First-principles data

Within DFT (PBEsol), trigonal GeSi2Sn3 in P3m1 is found to have a V/N of 27.4 Å^3/atom. Within DFT-LDA, ScNbSe4 in P-6m2 is found to have a V/N of 21.5 Å^3/atom. Within EAM (force field), rhombohedral Co12TaTi3 in R-3m is found to have a V/N of 12.6 Å^3/atom. 3C-AlN (3 GPa) was studied in PET-OMat-S (machine-learned potential), where its V/N equals 10.5 Å^3/atom. When AlN (P63mc) at ambient pressure is measured, the volume is 10.43 Å³/atom (diffraction). Within PET-OMat-S (machine-learned potential), InAl3N4 in P3m1 (-2.4% uniaxial strain along [0001]) is found to have a V/N of 11.7 Å^3/atom. Within DFT (PBE), Co2Pt2PdNi in C2/m (-0.5% biaxial strain in the (001) plane) is found to have a V/N of 13.3 Å^3/atom. tetragonal N3W2Zr in I4/mmm was studied in DFT (PBE), where its V/N equals 10.8 Å^3/atom. hexagonal CsHgSb in P63/mmc was studied in PET-MAD-S 1.6+D3(BJ) (machine-learned potential), where its V/N equals 39.7 Å^3/atom. Within DFT (PBEsol), orthorhombic Fe3Ni2 in Fmmm (ε_biax = +1% in the (001) plane) is found to have a V/N of 10.9 Å^3/atom. Within DFT (PBEsol), orthorhombic CFe4OZn4 in Pmmm is found to have a V/N of 12.1 Å^3/atom. Within WC, elpasolite F6FeKRb2 is found to have a V/N of 17.0 Å^3/atom. In experiments on it, the volume is 17.44 Å³/atom (293 K, diffraction). Within r2SCAN meta-GGA, SrAl2HfO6 in P4/mmm is found to have a V/N of 9.9 Å^3/atom. Within PET-OMat-S (machine-learned potential), tetragonal Cd2MgSe4Zn in I-4 (ε_biax = -1.2% in the (001) plane) is found to have a V/N of 27.2 Å^3/atom. Within DFT (PBEsol), Ba2HfO4 in I4/mmm is found to have a V/N of 16.4 Å^3/atom. rhombohedral FeLaO3 (6 GPa) was studied in SevenNet-0 (machine-learned potential), where its V/N equals 12.1 Å^3/atom. In experiments on FeLaO3 (Pnma) at ambient pressure, the volume is 12.11 Å³/atom (diffraction). orthorhombic HfO4Te in Cmmm was studied in MACE-MPA-0 (machine-learned potential), where its V/N equals 13.7 Å^3/atom.